LDA run on MgO (Fm-3m) finished: directionally averaged hole effective mass (harmonic mean) = 0.860 mₑ
GFN1-xTB (tight binding) run on hexagonal tungsten disulfide (#194), +1.5% [11̄00] uniaxial strain finished: directionally averaged hole effective mass (harmonic mean) = 0.619 mₑ, energy relative to the unstrained structure = 2.246 meV atom⁻¹, axial stress under uniaxial loading (tensile positive) = 2.775 GPa; vs observed: WS2 (single layer, P63/mmc): hole mass = 0.4 m_e (monolayer, film, 110 K, ARPES)
PBE run on cubic VCoSi (#216) finished: directionally averaged hole effective mass (harmonic mean) = 0.697 mₑ
PBE run on trigonal zinc silicon nitride (#156), +2% [0001] uniaxial strain finished: directionally averaged hole effective mass (harmonic mean) = 0.547 mₑ, energy relative to the unstrained structure = 4.103 meV atom⁻¹, axial stress under uniaxial loading (tensile positive) = 6.429 GPa
PBE run on monoclinic TaNb₃N₄ (#5) (remark: doubtful) finished: directionally averaged hole effective mass (harmonic mean) = 0.803 mₑ
PBE run on In3Ga3Al2P8 (P3m1) finished: directionally averaged hole effective mass (harmonic mean) = 0.292 mₑ
PBEsol run on Sc2InGaO6 (R3), +0.5% biaxial strain in the (0001) plane (remark: doubtful) finished: directionally averaged hole effective mass (harmonic mean) = 2.270 mₑ
mBJ run on tetragonal ScInN₂ (#123) (remark: doubtful) finished: directionally averaged hole effective mass (harmonic mean) = 0.583 mₑ